Calculated properties

Formula, Symmetry, System, Functional, Result, experiment
BaAuGa11, C2/m, -, r2SCAN meta-GGA, width of hyperbolic range 0.00 eV; mean interband ε2 from 800 to 2500 nm 94, -
Al2Se3 (aluminum selenide), P21/c, -, r²SCAN+rVV10, volume 26 Å³ per atom, Al2Se3 (Cc): volume = 24.63 Å³/atom (diffraction)
Pr5Bi3, P63/mcm, -, r²SCAN+rVV10, permittivity at 633 nm (ε1) 4.7; permittivity at 633 nm (ε2) 12, -
K2Hg7, P-3m1, -, r2SCAN meta-GGA, nearest neighbours (Hg–Hg) 3.03 Å; nearest neighbours (K–Hg) 3.61 Å, -
Sr2BiNiO6, I4/m, -, r²SCAN+U, nearest neighbours (Ni–O) 1.90 Å; nearest neighbours (Bi–O) 2.07 Å; nearest neighbours (Sr–O) 2.59 Å, -
ScTa3C4, Cmmm, -, r2SCAN meta-GGA, states at the Fermi level per eV per atom of its element (Sc 3d) 0.20; states at the Fermi level per eV per atom of its element (Ta 5d) 0.41; states at the Fermi level per eV per atom of its element (C 2p) 0.14, -
Tl3USb2Se6, C2/m, -, r²SCAN+rVV10, nearest neighbours (Sb–Se) 2.88 Å; nearest neighbours (U–Se) 2.93 Å; nearest neighbours (Tl–Se) 3.26 Å, -
Ba2Pd3P, Pmm2, -, r2SCAN meta-GGA, reflectance (450 nm) 43 %; reflectance (550 nm) 47 %; reflectance (633 nm) 43 %; reflectance (650 nm) 42 %, -
AcRh2Al5, Immm, -, r2SCAN meta-GGA, interband ε2 (3 eV) 11; interband ε2 (5 eV) 8.1, -
VRh, Cmmm, -, r2SCAN meta-GGA, mean Bader basin volume (V) 9.6 Å³; mean Bader basin volume (Rh) 17.3 Å³, -
Fe3Co2Ir, Cmmm, -, r2SCAN meta-GGA, "electrons per atom (filled shells, Fe 3d) 6.6; band centre from the Fermi level (filled shells, Fe 3d) -3.78 eV; electrons per atom (filled shells, Co 3d) 7.8; band centre from the Fermi level (filled shells, Co 3d) -3.06 eV; electrons per atom (filled shells, Ir 5d) 8.2; band centre from the Fermi level (filled shells, Ir 5d) -3.66 eV", -
CaPdZnGa, R3m, -, r2SCAN meta-GGA, resistivity times mean free path along worst axis 27.4 ×10⁻¹⁶ Ω m², -
YAt2Br, C2/m, -, r²SCAN+rVV10, field gradient Vzz (Y) 1.14 ×10²¹ V/m²; field gradient's asymmetry (Y) 0.69; field gradient Vzz (At) -37.9 ×10²¹ V/m²; field gradient's asymmetry (At) 0.17; field gradient Vzz (Br) -9.96 ×10²¹ V/m²; field gradient's asymmetry (Br) 0.23, -
K2AcNpO6, P21/c, 237Np Mössbauer resonance, r2SCAN meta-GGA, isomer shift against NpAl2 (Np) -83 mm/s; quadrupole coupling (Np) 4.86 mm/s; field gradient Vzz (Np) 2.48 ×10²¹ V/m²; field gradient's asymmetry (Np) 0.90, -
Cs3B3Se10, P-1, -, HSE06 hybrid DFT, computed least direct gap 2.88 eV; computed band gap with spin-orbit coupling 2.73 eV, -
MgPd2Zn2, P4/mbm, -, r2SCAN meta-GGA, volume 15 Å³ per atom, -